DFT results

With DFT (r2SCAN), we obtain for CsAuF₆ in R3̄ (-3% biaxial strain in the (10-10) plane) (remark: without LO-TO splitting) a highest zone-center phonon frequency of 627 cm-1. Experiment gives unstrained CsAuF6 (R-3) a highest zone-centre phonon of 640 cm⁻¹ (powder, infrared absorption).
Calculations on Mg₃Rh₄Al in P4/mmm with DFT (PBEsol) (remark: without LO-TO splitting) yield a highest zone-center phonon frequency of 351 cm-1.
With PET-OMat-S (machine-learned potential), we obtain for LaCaNiCu in Amm2 (remark: without LO-TO splitting) a highest zone-center phonon frequency of 178 cm-1.
With PET-OMAD-S (machine-learned potential), we obtain for Sc₆Sn₂O in Fm3̄m (remark: without LO-TO splitting) a highest zone-center phonon frequency of 416 cm-1.
With hybrid DFT (HSE06), we obtain for MoNi₄ in I4/m (+1.5% biaxial strain in the (001) plane) (remark: without LO-TO splitting) a highest zone-center phonon frequency of 258 cm-1.
With HSE12s, we obtain for LaRuSn in P4/nmm (remark: without LO-TO splitting) a highest zone-center phonon frequency of 212 cm-1.
Calculations on La4Ti3O12 in R-3 (-1.2% biaxial strain in the (11-20) plane) with DFT (r2SCAN) (remark: without LO-TO splitting) yield a highest zone-center phonon frequency of 769 cm-1.
With MACE-MPA-0 (machine-learned potential), we obtain for BaRh₂Sb in R3̄m (remark: without LO-TO splitting) a highest zone-center phonon frequency of 184 cm-1.
Calculations on HfRhNiCu in Pmmm (+1.6% biaxial strain in the (001) plane) with hybrid DFT (HSE06) (remark: without LO-TO splitting) yield a highest zone-center phonon frequency of 237 cm-1.
Calculations on K₂CaIBr₃ in Cm (+1% uniaxial strain along [010]) with DFT (PBEsol) (remark: without LO-TO splitting) yield a highest zone-center phonon frequency of 200 cm-1.
With hybrid DFT (HSE06), we obtain for K6O2S in P-31m (at 6 GPa) (remark: without LO-TO splitting) a highest zone-center phonon frequency of 360 cm-1.
Calculations on CdGe₂SeTe₂ in P3m1 with DFT-LDA (remark: without LO-TO splitting) yield a highest zone-center phonon frequency of 171 cm-1.
With GFN1-xTB (tight binding), we obtain for VPd₇ in I4/mmm (remark: without LO-TO splitting) a highest zone-center phonon frequency of 203 cm-1.
With DFT (r2SCAN), we obtain for Na2TeSOF4 in Cm (remark: without LO-TO splitting) a highest zone-center phonon frequency of 868 cm-1.
Calculations on MgAg₂SnS₄ in P4̄2m (-3% biaxial strain in the (001) plane, other dimensions held) with DFT (PBEsol) (remark: without LO-TO splitting) yield a highest zone-center phonon frequency of 386 cm-1.
With PET-OMAD-S (machine-learned potential), we obtain for Al5N2As2Sb in R3m (remark: without LO-TO splitting) a highest zone-center phonon frequency of 685 cm-1.
Calculations on Sb₃Se₂ in R3̄m (-2.4% biaxial strain in the (0001) plane) with hybrid DFT (HSE06) (remark: without LO-TO splitting) yield a highest zone-center phonon frequency of 197 cm-1.
Calculations on TaPd₂ in Immm (+3.6% biaxial strain in the (001) plane, other dimensions held) with hybrid DFT (HSE06) (remark: without LO-TO splitting) yield a highest zone-center phonon frequency of 191 cm-1.
Calculations on H₄PbNCl₃ in R3 (+3.38% shear strain between [1-100] and [0001]) with DFT (r2SCAN) (remark: without LO-TO splitting) yield a highest zone-center phonon frequency of 3413 cm-1.
Calculations on sanmartinite (ZnWO₄) (-2% uniaxial strain along [010]) with hybrid DFT (HSE06) (remark: without LO-TO splitting) yield a highest zone-center phonon frequency of 931 cm-1. Experimentally, unstrained ZnWO4 (wolframite, P2/c) has a highest zone-centre phonon of 906.9 cm⁻¹ (298 K, highest Raman-active mode, Ag; infrared modes not listed, Raman spectroscopy).
With DFT (r2SCAN), we obtain for V₂MoAu in P4/mmm (remark: without LO-TO splitting) a highest zone-center phonon frequency of 281 cm-1.
Calculations on Li₂HfCl₆ in R3̄ (-2% uniaxial strain along [11-20]) with HSE06+D3 (remark: without LO-TO splitting) yield a highest zone-center phonon frequency of 338 cm-1.
With SevenNet-0 (machine-learned potential), we obtain for AlLaNi₂As₂ in P3̄m1 (remark: without LO-TO splitting) a highest zone-center phonon frequency of 349 cm-1.
With PET-OMat-S (machine-learned potential), we obtain for BaCu₂InS₄ in I222 (remark: without LO-TO splitting) a highest zone-center phonon frequency of 319 cm-1.